crystal; symmetry; case; theory; calculated direct band gap [eV]; observed
CaPbO3; C2/m; -; HSE06; 2.468; -
La3YSe6; P3m1; -; DD-PBE0; 2.611; -
MgBe2ZnSe4; P-42m; -; PBEsol; 2.394; -
ordered In0.75Al0.25N; R-3m; -; HSE03; 1.810; -
chalcopyrite AgInS2; I-42d; -1% uniaxial strain along [100]; SCAN; 0.782; unstrained AgInS2 (chalcopyrite, I-42d): band gap 1.9 eV (direct, at unspecified low temperature, electroreflectance)
Mg4HgSe2Te3; Imm2; on the lattice of Mg4MnSe2Te3; TASK; 2.320; -
KLaSn2O6; Imm2; on the lattice of KLaTi2O6; GW (G0W0@PBEsol); 5.065; -
CsAuF6; R-3m; +1% biaxial strain in the (0001) plane, other dimensions held; SCAN+rVV10; 2.959; -
Rb2AuBr; R-3m; -; r²SCAN; 3.370; -
YTaO4; P2/c; on the lattice of LaTaO4; DD-RSH-CAM+SOC; 7.246; unstrained YTaO4 (C2/c): optical gap 5.0 eV (single crystal, absorption edge from Tauc plots of polarized transmittance)
CdHg3TeSe3; Cm; -; r2SCANh; 0.204; -
KNaS; P63/mmc; -; DD-r2SCANH; 4.418; -
Cd3HgZn2Te6; P3m1; at 0.5 GPa; GLLB-SC; 0.731; -
LiSr2PO; P4/mmm; -; HSE06; 0.654; -
LaFClI; R3m; +1.5% biaxial strain in the (0001) plane; TPSSh; 4.119; -
FrRb3I4; Cmmm; on the lattice of FrK3I4; DD-RSH-CAM; 6.464; -